DFT results

[optB86b-vdW] TiTa2W3 [P4/mmm]: volume = 16 Å³/atom
[LDA (VWN)] Sr-Mg-Cu-Ga compound SrMgCu2Ga2 [#164], fixed SrMgAu2Ga2 cell: density of states within about 0.2 eV of the Fermi level = 0.395 states/eV per atom
[vdW-DF-cx] CaRu2SiGe [I4mm], on the lattice of CaCo2SiGe: density of states within about 0.2 eV of the Fermi level = 0.670 states/eV per atom
[DFT-HSE06] K4H3F [#139]: formation energy = -0.9 eV/atom
[HSE12s] LiNaK2SSe [#25], -1% equibiaxial strain in (100): calculated band gap = 3.5 eV
[DFT-r2SCAN] GeSi5C2 [Amm2], at 3 GPa: longest distance from Si to its first shell of neighbours = 2.280 Å, change in volume = -2.230 %
[PET-MAD-S 1.6 (machine-learned potential)] MoPt2-type Pt2V, -1% equibiaxial strain in (001): energy relative to the unstrained cell = 3.661 meV/atom, mean in-plane stress, positive in tension = -4.100 GPa
[DFT-r2SCAN] SnW2S5Te [#8]: mean electron effective mass = 1.29 m_e
[DFT-HSE06] cubic Laves phase Cr2Nb, +1.2% [110] uniaxial strain (remark: doubtful: this method may have relaxed the cell to another structure than the given one): volume = 13 Å³/atom; vs experiment: unstrained Cr2Nb (Fd-3m): volume 14.13 Å³/atom (diffraction)
[r2SCAN-L] calcium rhodium germanide (CaRh2Ge2) [#139]: density of states within about 0.2 eV of the Fermi level = 0.320 states/eV per atom
[DFT-PBEsol] cadmium mercury zinc selenide (CdHg3ZnSe5) [#44], at 4 gigapascals: volume = 26 Å³/atom
[HSE03+SOC] calcium thallium telluride (CaTl2Te4) [#66]: calculated smallest direct gap = 0.525 eV